| compound | symmetry | system | functional | remark | result | observed |
|---|---|---|---|---|---|---|
| PtSTe | P3m1 | Sb substituting for S, 25% Sb | PBE | - | density of states within about 0.4 eV of the Fermi energy 0.301 states/eV per atom | - |
| Ir1 Pt1 Si2 | Pmn2_1, #31 | - | PBEsol | - | density of states within about 0.4 eV of the Fermi energy 0.149 states/eV per atom | - |
| Ni3Sn | P63/mmc | - | PBE | - | density of states within about 0.4 eV of the Fermi energy 0.807 states/eV per atom | - |
| Ag1 Hg1 Li6 | P4/mmm, #123 | - | PBE | - | density of states within about 0.4 eV of the Fermi energy 0.416 states/eV per atom | - |
| Co4 Ge1 Si5 Zr6 | Cm, #8 | neutral point defect O_i, calculated in a cell of 48 atoms | PBEsol | - | density of states within about 0.4 eV of the Fermi energy 0.702 states/eV per atom | - |
| Nb1 Ru2 Ti1 | P4/mmm, #123 | biaxially strained by +1% in the (001) plane | PBEsol | doubtful | density of states within about 0.4 eV of the Fermi energy 0.834 states/eV per atom | - |
| TaSnSe4 | P2/m | neutral Se vacancy (next to 1 Sn and 2 Ta), 24-atom cell | PBE+D3(BJ) | - | density of states within about 0.4 eV of the Fermi energy 0.356 states/eV per atom | - |
| Al5 Cu1 Nb1 Ti1 | P4/mmm, #123 | - | PBEsol | - | density of states within about 0.4 eV of the Fermi energy 0.707 states/eV per atom | - |
| As2 K1 Mn2 | I4/mmm, #139 | point defect Al_Mn, sublattice concentration 1/10 | PBE | doubtful | density of states within about 0.4 eV of the Fermi energy 0.497 states/eV per atom; spin polarization ratio near the Fermi energy 14.14 % | - |
| 4Hb-TaSe2 | P63/mmc | - | r2SCAN | - | density of states within about 0.4 eV of the Fermi energy 0.514 states/eV per atom | - |
| B1 Ga1 Sb2 | R3m, #160 | point defect Ge_Sb (next to 1 B and 3 Ga), with 12.5% germanium | PBEsol | doubtful | density of states within about 0.4 eV of the Fermi energy 0.124 states/eV per atom | - |
| S2 Se2 Ta1 W1 | P3m1, #156 | point defect Sb_Se (next to 3 Ta), with 25% antimony | PBE+D3(BJ) | - | density of states within about 0.4 eV of the Fermi energy 0.304 states/eV per atom | - |
| CrFeB4 | P-6m2 | - | WC | - | density of states within about 0.4 eV of the Fermi energy 0.467 states/eV per atom | - |
| S2 Se2 Ta3 | Cm, #8 | - | LDA | - | density of states within about 0.4 eV of the Fermi energy 0.465 states/eV per atom | - |
| Fe1 Ge1 Sc1 | P31m, #157 | - | PBEsol | - | density of states within about 0.4 eV of the Fermi energy 0.973 states/eV per atom; spin polarization ratio near the Fermi energy -45.04 %; largest local magnetic moment (spin contribution) 1.930 μ_B | Fe1 Ge1 Sc1 (hexagonal Fe2P-type, P-62m): ordered moment 0.53 μB (single crystal, for Fe, 4 K, single-crystal neutron diffraction) |
| MoRe3S4Te4 | R3m | Br substituting for S (next to 3 Re), 1 in 8 | r2SCAN | - | density of states within about 0.4 eV of the Fermi energy 0.190 states/eV per atom | - |
| In1 Mg5 | P-62m, #189 | - | LAK | doubtful | density of states within about 0.4 eV of the Fermi energy 0.356 states/eV per atom | - |
| cubic dititanium carbide | - | neutral point defect O_i, calculated in a cell of 24 atoms | PBE | - | density of states within about 0.4 eV of the Fermi energy 0.517 states/eV per atom | - |
| ScLiSn | F-43m | neutral Sn-on-Sc antisite, 24-atom cell | MS2 | - | density of states within about 0.4 eV of the Fermi energy 0.258 states/eV per atom | - |
| HfTiN2 | P4/mmm | W substituting for Ti, 1 in 8 | r2SCAN | - | density of states within about 0.4 eV of the Fermi energy 0.401 states/eV per atom | - |
| Bi1 Si3 | Im-3m, #229 | - | r2SCAN | - | density of states within about 0.4 eV of the Fermi energy 0.472 states/eV per atom; ΔH_mix from the Pm-3m end members Si and Bi 306.3 meV atom⁻¹ | - |
| Ti2HfCN2 | P3m1 | Nb substituting for Ti (next to 6 N), under +1% of biaxial strain in the (0001) plane, 25% Nb | r2SCAN | - | density of states within about 0.4 eV of the Fermi energy 0.338 states/eV per atom | - |
| Cu2 H1 | C2/m, #12 | neutral point defect B_i, calculated in a cell of 36 atoms | r2SCAN | - | density of states within about 0.4 eV of the Fermi energy 0.163 states/eV per atom | - |
| CoSn2 (cobalt distannide) | I4/mcm, #140 | - | r2SCAN | - | density of states within about 0.4 eV of the Fermi energy 0.488 states/eV per atom | - |
| beta-Ti3Au | Pm-3n, #223 | point defect Ag_Au, sublattice concentration 1/8 | optB86b-vdW | - | density of states within about 0.4 eV of the Fermi energy 1.167 states/eV per atom | - |
| alpha-WB | I41/amd | (110) surface, 6.6 Å film | r2SCAN+SOC | - | density of states within about 0.4 eV of the Fermi energy 0.377 states/eV per atom | - |
| C1 N3 Nb2 W2 | Pm, #6 | point defect Mo_W (next to 2 C and 4 N), sublattice concentration 1/6 | PBE | - | density of states within about 0.4 eV of the Fermi energy 0.223 states/eV per atom | - |
| Al6 Ti1 W1 | P4/mmm, #123 | - | PBE | - | density of states within about 0.4 eV of the Fermi energy 0.354 states/eV per atom | - |
| Mo3 Re1 S8 | Pmm2, #25 | neutral point defect V_Mo (site 3 of 3), calculated in a cell of 24 atoms | optB88-vdW | - | density of states within about 0.4 eV of the Fermi energy 0.633 states/eV per atom | - |
| Co5 Fe4 Ni1 Ru2 | I4/mmm, #139 | - | PBEsol | - | density of states within about 0.4 eV of the Fermi energy 1.272 states/eV per atom; spin polarization ratio near the Fermi energy -8.74 %; largest local magnetic moment (spin contribution) 2.371 μ_B | - |
| WN (tungsten mononitride) | P6_3mc, #186 | (10-10) slab, 5.0 Å thick | AM05 | doubtful: the cells may differ in a second way, such as a distortion that only some of them made, so their differences needn't come from the stated change | density of states within about 0.4 eV of the Fermi energy 0.794 states/eV per atom | - |
| tetragonal pentamolybdenum trisilicide | I4/mcm, #140 | - | LDA | - | density of states within about 0.4 eV of the Fermi energy 0.635 states/eV per atom | - |